Computed values

Calculations on magnesium zinc chloride (MgZnCl4) (P-4m2) ([110] axis strained uniaxially by +2%) with r2SCAN+D3(BJ) (remark: doubtful) yield a lattice constant c of 10.36 Å.

With rev-vdW-DF2, we obtain for Sc2Ge2Te5 (P-3m1) (biaxially strained by +1% in the (0001) plane) a lattice constant a of 4.212 Å, a lattice constant c of 16.95 Å, a density of 5.569 g/cm³, a mean distance to the nearest neighbour of 2.926 Å, a shortest distance from Ge to its first shell of neighbours of 2.972 Å and a longest distance from Ge to its first shell of neighbours of 3.004 Å.

Calculations on cadmium zinc selenide (Cd3ZnSe4) (P3m1) (biaxially strained by -0.75% in the (0001) plane) with PBE yield a calculated band gap of 0.7 eV.

With MACE-MPA-0 (machine-learned potential), we obtain for intermetallic Mn2Pt3Ni3 (Pmmm) (remark: without LO-TO splitting) a top optical phonon of 236 cm-1.

Calculations on iron zirconium silicide (Fe2ZrSi2) (I4/mmm) (+2.4% biaxial (001) strain at constant perpendicular cell length) with LDA yield a calculated band gap of 0.0 eV.

Calculations on Mg2F3Cl (R3m) (under an applied pressure of 2 GPa) with MACE-MPA-0 (machine-learned potential) yield a volume of 13 Å³/atom.

Calculations on tungsten tantalum oxide (WTaO4) (I-4m2) (under an applied pressure of 12 GPa) with r2SCAN yield a density of states within about 0.2 eV of the Fermi level of 0.196 states/eV per atom.

Calculations on ZrN (P63/mmc) with MACE-MPA-0 (machine-learned potential) yield a volume of 13 Å³/atom. In experiments on ZrN (Fm-3m), the volume is 11.99 Å³/atom (diffraction).